Calculated properties

K2Ca2NF3 (R-3m) | GW (G0W0 from r²SCAN) | computed band-gap energy: 3.39 eV
CdInAlTe4 (I-4) | DD-RSH-CAM with spin-orbit coupling | computed band-gap energy: 1.63 eV
AcSiH (Cmcm) | PBEsol with the coupling to phonons | Sommerfeld coefficient: 1.61 mJ/(mol K²)
PdTeSe (P3m1) | optB86b-vdW | volumetric mass density: 7.84 g cm⁻³ | energy relative to competing phases: -7 meV per atom | DOS at the Fermi level: 0.48 per eV per atom
MgHgO2 (P6_3/mmc) | HSE06 | mean atomic volume: 13.4 Å^3/atom
Nb2Ni7Ga5 (P-3m1) | r²SCAN | volumetric mass density: 8.78 g cm⁻³ | energy relative to competing phases: 23 meV per atom | E_coh: 4.64 eV atom⁻¹ | DOS at the Fermi level: 0.64 per eV per atom
CuMg2I2Br3 (P2_1/m) | r²SCAN+rVV10 (remark: or more) | highest hole effective mass in any crystal direction: 50 m_0
C54 TiSi2 (Fddd) | r²SCAN | formation energy: -0.52 eV atom⁻¹ [experiment: formation enthalpy -42.9 kcal/mol (298 K)]
RbI2Cl (R3m) | r²SCAN+rVV10, averaged at 300 K | average hole effective mass: 1.41 m_0
YAlBr6 (R3) | HSE06 | computed min. direct gap: 4.71 eV
cubic platinum dibismuthide | GGA-PBEsol | formation energy: -0.24 eV atom⁻¹
C49 zirconium disilicide, wavelength: 633, thickness: 10 | GGA-PBEsol | lowest of the three principal plasma energies: 2.59 eV | intermediate-to-maximum principal plasma frequency ratio: 0.92 | 633 nm reflectivity: 54 % | plasmonic figure of merit −ε′/ε″ at 633 nm: 0.00 | CIE L*: 79 | CIELAB a*: -1
cubic titanium disulfide (Fd-3m) | r²SCAN+D4 | volumetric mass density: 3.20 g cm⁻³ | energy relative to competing phases: 15 meV per atom [experiment: TiS2 (hexagonal, P-3m1): density 3.22 g/cm³]
thorium oxysulfide (P4/nmm) | r²SCAN | mean atomic volume: 17.9 Å^3/atom [experiment: volume 17.62 Å³/atom (100 K, diffraction)]
TlCrSnS4 (P2/m) | r²SCAN+rVV10 | formation energy: -0.73 eV atom⁻¹
LuTl (Pm-3m) | PBEsol with the coupling to phonons | Sommerfeld coefficient: 6.34 mJ/(mol K²)
CaScO2 (I4_1/amd) | r²SCAN, for the best-conducting or the mean polarisation | Epl of the lowest plasmon mode (best-conducting or average polarization): 2.67 eV
magnesium oxide | r²SCAN (remark: without LO-TO splitting) | highest-frequency Γ mode without LO–TO splitting: 399 cm⁻¹ [experiment: highest zone-centre phonon 396 cm⁻¹ (rocksalt, single crystal, 300 K, infrared spectroscopic ellipsometry)]
Sm2MoSiO8 (P-1), no spin | r²SCAN (remark: 4f levels left out) | computed min. direct gap: 2.48 eV
Pt3InAl2 (P6/mmm) | r²SCAN | volumetric mass density: 11.52 g cm⁻³ | energy relative to competing phases: 123 meV per atom | E_coh: 5.26 eV atom⁻¹ | DOS at the Fermi level: 0.26 per eV per atom
La2Ni2I (P-1) | phonons alone in r²SCAN, at 300 K | electron MFP at 300 K: 2.7 nm
AcCuO3 (Pm-3m) | r²SCAN | light transmittance τv for a 20-nm-thick layer: 34 %
KZn2Bi2 (I4/mmm) | r²SCAN+rVV10 | lowest of the three principal plasma energies: 0.82 eV | solar absorptivity of a planar surface: 54 % | plasmonic figure of merit −ε′/ε″ at 1550 nm: 3.45 | 1550 nm reflectivity: 74 % | polarised reflectance contrast ΔR at 1550 nm: 60 points
LiMgCdIn (I4/mmm) | r²SCAN, for the best-conducting or the mean polarisation | Epl of the lowest plasmon mode (best-conducting or average polarization): 10.85 eV